Simulation summary

Q: What does GGA-PBEsol give for neutral Mn(i) in manganese sulfide in #166 (28-atom cell)?
A: The largest shift of a host atom is 0.487 Å.

Q: What does GGA-PBEsol give for the (010) surface of Cu2SnS3 in Cc (17.2 Å film)?
A: The mean distance to the nearest neighbour is 2.287 Å, the distance between the film's outermost nuclei is 15.65 Å and the shortest distance between two atoms is 2.201 Å.

Task: estimate the GGA-PBE result for Sn(In) in InLiOTe in #25 (1 in 8).
Answer: density of states within about 0.4 eV of the Fermi level 0.174 states/eV per atom

Q: What does HSE06@PBE give for the AsBaFZn (100) surface in #129 (4.2 Å film)?
A: The calculated band gap is 1.7 eV.

Task: estimate the MACE-MPA-0 (machine-learned potential) result for ScInAl2N4 in Imma.
Answer: energy of formation -1.0 eV/atom

Task: estimate the DFT-LDA result for the (11-20) surface of SiC in R3m (4.6 Å film).
Answer: work function 5.3 eV
In the lab, SiC (phase not stated) shows a work function of 3.5 eV (apparent (Richardson) work function, thermionic emission).

Q: What does GFN1-xTB (tight binding) give for B(C) in CSi5 in #44 (20% B)?
A: The density of states within about 0.4 eV of the Fermi level is 0.121 states/eV per atom.

Task: estimate the DFT-LDA result for Se substituting for C in Nb2WCN2 in P3m1 (1 in 4).
Answer: density of states within about 0.4 eV of the Fermi level 0.197 states/eV per atom

Q: What does PW91 give for S(Te) in cubic rubidium telluride (1 in 8) (remark: doubtful: it includes the strain energy of another functional's geometry)?
A: The substitution energy is 0.1 eV.

Task: estimate the SevenNet-0 (machine-learned potential) result for the Cd2MgTe3 (11-20) surface in #156 (4.6 Å film).
Answer: surface energy 0.2 J/m2

Q: What does r²SCAN give for the R8 germanium (10-10) surface in #148 (6.5 Å film, hydrogen-capped)?
A: The ionization energy is 5.0 eV.

Task: estimate the GGA-PBE result for the ReTi (010) surface in #65 (13.7 Å film).
Answer: work function 4.8 eV

Task: estimate the PET-OMat-S (machine-learned potential) result for the (11-20) surface of Ga2NP in P3m1 (5.3 Å film).
Answer: surface energy 0.6 J/m2

Task: estimate the PET-MAD-S 1.6 (machine-learned potential) result for neutral V(Ge) in Cu2GeSiSr2 in #25 (24-atom cell, from the pure elements).
Answer: defect formation energy 1.7 eV

Q: What does PBE+D3(BJ) give for InLi3 in #225?
A: The density of states within about 0.4 eV of the Fermi level is 0.400 states/eV per atom.

Q: What does B3LYP give for neutral V(C) (site 1 of 6) in C6GeSi5 in #156 (48-atom cell) (remark: doubtful)?
A: The calculated widest gap near the Fermi level is 1.193 eV and the calculated gap between filled and empty levels is 0.686 eV.

Q: What does PBE+D3(BJ) give for neutral V(Se) (site 1 of 5) in Pt3SSe5 in #156 (36-atom cell)?
A: The density of states within about 0.4 eV of the Fermi level is 0.275 states/eV per atom.

Q: What does DFT-LDA give for the chalcopyrite copper indium diselenide (110) surface in #122 (8.2 Å film)?
A: The electron affinity is 4.6 eV.
Measurements on CuInSe2 (I-42d) find an electron affinity of 4.58 eV.

Task: estimate the SevenNet-l3i5+D3(BJ) (machine-learned potential) result for the barium metatantalate (100) surface in #55 (9.1 Å film).
Answer: surface energy 1.0 J/m2

Task: estimate the RPBE result for orthorhombic platinum silicide in #62 (remark: doubtful: it includes the strain energy of another functional's geometry).
Answer: energy of formation -0.6 eV/atom
As measured, PtSi (Pnma) has a formation enthalpy of -120 kJ/mol, or -0.62 eV/atom (298.15 K).

Q: What does optB86b-vdW give for the (0001) surface of alpha-Fe2O3 in R-3c (8.8 Å film) (remark: doubtful: it includes the strain energy of another functional's geometry)?
A: The surface energy is 0.6 J/m2.
Experiment gives Fe2O3 (R-3c) a mean surface energy of 1.357 J/m².

Q: What does GGA-PBEsol give for B2 GdZn?
A: The energy of formation is -0.3 eV/atom.

Task: estimate the LDA (VWN) result for the (0001) surface of rhombohedral Sb in R-3m (7.4 Å film) (remark: doubtful: it includes the strain energy of another functional's geometry).
Answer: surface energy 0.3 J/m2

Task: estimate the GGA-PBEsol result for the niobium arsenide (110) surface in #109 (7.3 Å film).
Answer: mean distance to the nearest neighbour 2.535 Å, distance between the film's outermost nuclei 6.347 Å and shortest distance between two atoms 2.462 Å